Simulation summary

| Crystal | Symmetry | Case | Theory | Calculated max. energy gap near E_F [eV] | Calculated HOMO-LUMO energy gap ΔE_HL [eV] | experiment |
|---|---|---|---|---|---|---|
| Cd3Zn3S4Te2 | #8 | neutral Te-on-Zn antisite (site 1 of 3), cell size N_atoms = 36 | HSE06 | 1.298 | 1.298 | - |
| ordered In0.625Al0.375P | #8 | neutral Cu interstitial, cell size N_atoms = 32 | r2SCAN+rVV10 | 0.654 | 0.000 | - |
| wolframite-type MgMoO4 | - | - | PBE0+SOC | 4.855 | 4.855 | MgMoO4 (C2/m): band gap 4.97 eV (single crystal, optical absorption edge) |
| orthorhombic AgCNS | #58 | - | HSE06 | 3.447 | 3.447 | AgCNS (C2/c): band gap 3.4 eV (powder, nanostructure, diffuse reflectance) |